{"formula": "Cr₂PV", "sg": "I4̄, no. 82", "xc": "DFT-PBE", "calculated band gap [eV]": 0.00}
{"formula": "Cl₄SeTl₂", "sg": "P4/mmm, no. 123", "xc": "DFT-HSE06", "calculated band gap [eV]": 2.63}
{"formula": "K2SnSeS", "sg": "Pnma", "xc": "DFT-r2SCAN", "density [g/cm³]": 3.10, "energy above competing phases [meV/atom]": 22, "cohesive energy [eV/atom]": 3.18}
{"formula": "BaPdSe₂", "sg": "I4̄2d, no. 122", "xc": "DFT-PBE", "formation energy [eV per atom]": -1.08}
{"formula": "Li₂P₂Th", "sg": "P3̄m1, no. 164", "xc": "r2SCAN+rVV10", "formation energy [eV per atom]": -1.21}
{"formula": "MnNa₂O₆Re", "sg": "P1̄, no. 2", "xc": "DFT-r2SCAN", "largest atomic moment [μB]": 3.30, "magnetisation [T]": 0.00, "size of the spin polarisation at Fermi level [%]": 0.0, "lead of parallel spins over the best other order [meV per magnetic atom]": -26}
{"formula": "AgF₄Ni", "sg": "P2₁/c, no. 14", "xc": "DFT-HSE06", "formation energy [eV per atom]": -1.80}
{"formula": "As₃PS₄Te", "sg": "P1̄, no. 2", "xc": "r2SCAN+D4", "volume [Å³ per atom]": 26.9}
{"formula": "calcite-type magnesium carbonate", "xc": "DFT-PBE", "density [g/cm³]": 2.90, "energy above competing phases [meV/atom]": -99, "cohesive energy [eV/atom]": 5.78, "measured": "density = 3.01 g/cm³ (magnesite, from X-ray cell), cohesive energy = 2707.7 kJ/mol (298 K)"}
{"formula": "VSbO4", "sg": "Cmmm", "xc": "r2SCAN+U", "largest atomic moment [μB]": 1.52, "magnetisation [T]": 0.00, "lead of parallel spins over the best other order [meV per magnetic atom]": -27}
{"formula": "BiOCl", "sg": "R-3m", "xc": "r2SCAN+rVV10", "volume [Å³ per atom]": 21.2, "measured": "BiOCl (P4/nmm): volume = 18.49 Å³/atom (293 K, diffraction)"}
{"formula": "ordered CsAgLaBr₀.₅Cl₄.₅", "sg": "C2, no. 5", "xc": "r2SCAN+rVV10", "calculated least direct gap [eV]": 3.71}
{"formula": "FeVO4", "sg": "Cc", "xc": "r2SCAN+U", "calculated band gap [eV]": 1.95, "measured": "FeVO4 (P-1): optical gap = 2.1 eV"}
{"formula": "L21 Co₂HfSi", "case": "transition: Curie", "xc": "PBE linear response, mean field", "mean-field Curie temperature by linear response [K]": 747}
{"formula": "Be₃Fe₂Ga", "sg": "R3̄m, no. 166", "xc": "DFT-r2SCAN", "density [g/cm³]": 5.76, "energy above competing phases [meV/atom]": 77, "cohesive energy [eV/atom]": 4.05, "states at Fermi level [per eV per atom]": 0.18}
{"formula": "vacancy-ordered double perovskite dipotassium hexachloropalladate", "xc": "DFT-r2SCAN", "formation energy [eV per atom]": -1.40, "measured": "formation enthalpy = -1188 kJ/mol (298 K)"}
{"formula": "Al₂FeLu₂Ni₃", "sg": "Pn3̄m, no. 224", "xc": "DFT-r2SCAN", "volume [Å³ per atom]": 14.8}
{"formula": "GeLi₂O₄Pb", "sg": "I4̄2m, no. 121", "xc": "DFT-r2SCAN", "density [g/cm³]": 6.14, "energy above competing phases [meV/atom]": 35, "cohesive energy [eV/atom]": 4.53}
{"formula": "Ge₂NiSr", "sg": "Cmcm, no. 63", "xc": "DFT-r2SCAN", "volume [Å³ per atom]": 19.7}
{"formula": "MgAl2Ge2", "sg": "P-3m1", "case": "(01-12) surface", "xc": "DFT-r2SCAN", "surface energy [J/m²]": 0.85}
{"formula": "Cr₂MgTe₄", "sg": "Fd3̄m, no. 227", "xc": "r2SCAN+rVV10", "volume [Å³ per atom]": 27.7}
{"formula": "CsAs3F10", "sg": "Pm", "xc": "DFT-r2SCAN", "net magnetic moment [μB per atom]": 0.00}
{"formula": "FeLiS₂", "sg": "R3, no. 146", "xc": "DFT-r2SCAN", "density [g/cm³]": 2.18, "cohesive energy [eV/atom]": 3.89}
{"formula": "ordered Hf₀.₇₅Ti₀.₂₅O₂", "sg": "I4̄2m, no. 121", "xc": "r2SCANh", "calculated least direct gap [eV]": 5.02, "density [g/cm³]": 9.09, "energy above competing phases [meV/atom]": 36}